First-principles data

compound	symmetry	system	functional	remark	result	experiment
Au3InAl	P21/m	-	GGA-PBEsol	-	ΔEf -0.26 eV atom⁻¹	-
hexagonal YScPt4Al2	P-6m2	nickel replacing aluminum (NiAl), site fraction 1/8	GGA-PBEsol	doubtful	ΔE_sub 1.89 eV	-
Ga3Al3N4P2	P-4m2	-	BLYP+D3(BJ)	-	computed largest Eg near the Fermi energy 0.619 eV; computed electronic gap between occupied and empty levels 0.619 eV	-
NP-LaPdSn	-	-	GGA-PBEsol	-	K0 87 GPa	-
tetragonal Ta2NbW2Mo	I4mm	-	r2SCAN meta-GGA	-	ΔEf -0.11 eV atom⁻¹	-
orthorhombic RuRh3Al4	Pmmm	neutral aluminum monovacancy (VAl) (next to 6 Al, 6 Rh and 2 Ru), 32-atom simulation cell, with respect to the elemental phases	HSE06 hybrid DFT	doubtful: it includes the strain energy of another functional's geometry	ΔEf 4.57 eV	-
rhombohedral Ba2SrZn2Ga2(11-20) surface	R-3m	11.2 Å thick film	HISS	-	computed band gap 0.00 eV	-
hexagonal NiPo	P63/mmc	-	HSE06 hybrid DFT	-	density of electronic states g(E) within roughly 0.4 eV on either side of the Fermi level 0.420 states/eV per atom	-
BeZnS2	-	(11-20)-cut slab, ~7 Å slab cut parallel to {110} of the cubic parent structure, with Se occupying the outermost S sites	GGA-PBEsol	-	mean nearest-neighbour (NN) spacing 2.121 Å; geometric thickness (center to center of the outermost atoms) 6.391 Å; nearest-neighbor distance between a substituted site and the rest of the film 2.156 Å	-
rhombohedral CaY2Al9	R-3m	neutral antisite yttrium on the calcium sublattice (YCa), 48-atom simulation cell, with respect to the elemental phases	vdW-DF2	-	ΔEf -0.13 eV	-
triclinic Ge6SSe2Te3	P1	neutral antisite selenium on the germanium sublattice (SeGe) (next to 1 S, 4 Se and 1 Te), 24-atom simulation cell, with respect to the elemental phases	HSE06 hybrid DFT	doubtful: it includes the strain energy of another functional's geometry	ΔEf 1.56 eV	-
Cu2Sb-type MnAlGe	P4/nmm	cobalt replacing aluminum (CoAl), dopant: Co, 25%	optB88-vdW+SOC	-	density of electronic states g(E) within roughly 0.4 eV on either side of the Fermi level 0.539 states/eV per atom; total spin moment per cell 9.558 μB; maximum site-projected spin moment 2.068 μB; largest magnitude of the atomic orbital moment μL 0.103 μB	-
trigonal Ti3Ta4NbC4	P3m1	neutral niobium monovacancy (VNb), 48-atom simulation cell, with respect to the elemental phases	r2SCAN meta-GGA	-	ΔEf 4.93 eV	-
orthorhombic Sc2NiAl	Pmm2	neutral nickel monovacancy (VNi), 32 atoms per supercell	r2SCAN+rVV10	-	density of electronic states g(E) within roughly 0.4 eV on either side of the Fermi level 0.594 states/eV per atom	-
tetragonal ordered Mg0.75Cd0.25Te	P-4m2	iodine replacing tellurium (ITe) (next to 2 Cd and 2 Mg), site fraction 1/16	SCAN+rVV10	doubtful: it includes the strain energy of another functional's geometry	ΔE_sub 1.19 eV	-
monoclinic Ba4SrAu(0 1 0) surface	P21/m	8.4 Å thick film	BLYP+D3(BJ)	-	computed band gap 0.00 eV	-
orthorhombic Pt2PdB	Cmcm	-	GGA-PBEsol	-	ΔEf -0.24 eV atom⁻¹	-
Cd3ZnSTe3	Amm2	neutral Zn-on-S antisite, 32-atom cell, from the pure elements	DFT-LDA	doubtful: it includes the strain energy of another functional's geometry	ΔEf 3.08 eV	-
tetragonal SrRh2Sn2(1 0 0) surface	P4/nmm	6.8 Å thick film	optB88-vdW	-	density of electronic states g(E) within roughly 0.2 eV on either side of the Fermi level 0.651 states/eV per atom	-
tetragonal ordered Sn0.375Si0.625	I-42m	indium replacing tin (InSn) (site 2 of 2), site fraction 1/15	MACE-MPA-0 (machine-learned potential)	-	ΔE_sub 0.39 eV	-
monoclinic B4NP2As(0 1 0) surface	Cm	4.6 Å thick film	DFT-LDA	-	electron affinity (EA) 5.84 eV	-
monoclinic PtCoNi2Ge4	Pm	-	LAK	doubtful: it includes the strain energy of another functional's geometry	ΔH_mix relative to PtNi3Ge4 (Pm) and PtCo3Ge4 (Pm) -13.87 meV atom⁻¹	-
rhombohedral Ga3Al4P4As3	R3m	antimony replacing phosphorus (SbP) (site 2 of 4), site fraction 1/12	SevenNet-0 (machine-learned potential)	-	ΔE_sub 0.82 eV	-
cubic YB6	Pm-3m	tellurium replacing boron (TeB), site fraction 1/24	HSE06 hybrid DFT	-	ΔE_sub 6.91 eV	-
orthorhombic MnB4	Pnnm	-	HISS	-	mean atomic volume 7.0 Å³/atom	MnB4 (C2/m): volume 7.33 Å³/atom (diffraction)
cubic Nb2VMo	Fm-3m	-	SevenNet-0 (machine-learned potential)	without LO-TO splitting	highest-frequency Γ mode without LO–TO splitting 140 cm⁻¹	-
CaIrAlGa5	P4mm	-	r2SCAN meta-GGA	-	density of electronic states g(E) within roughly 0.4 eV on either side of the Fermi level 0.324 states/eV per atom; ΔH_mix relative to CaIrGa6 (P4/mmm) and CaIrAl6 (P4/mmm) 53.28 meV atom⁻¹	-
Ba2Pt6GaAs	R-3m	neutral Pt vacancy, 30-atom cell, from the pure elements	HSE06 hybrid DFT	doubtful: it includes the strain energy of another functional's geometry	ΔEf 0.81 eV	-
hexagonal LiBeAs(11-20) surface	P63mc	5.8 Å thick film	HISS	-	computed minimum direct band gap 1.796 eV	-
cubic Sc7In	Fm-3m	lutetium replacing scandium (LuSc) (next to 2 In and 10 Sc), site fraction 1/28	r2SCAN+SOC	doubtful: the average over energy may be far from the value at the Fermi level itself, and can even change the other way	density of electronic states g(E) within roughly 0.4 eV on either side of the Fermi level 1.380 states/eV per atom	-
orthorhombic YTiO3	-	-	r2SCAN meta-GGA	-	lattice constant a 5.709 Å; b-axis length 7.596 Å; c-axis lattice parameter 5.305 Å	a = 5.69, b = 7.583, c = 5.318 Å (127 K, diffraction, on the paper's own axes)
rhombohedral YScCSe(11-20) surface	R3m	7.1 Å thick film	r2SCAN+rVV10	-	computed minimum direct band gap 1.345 eV	-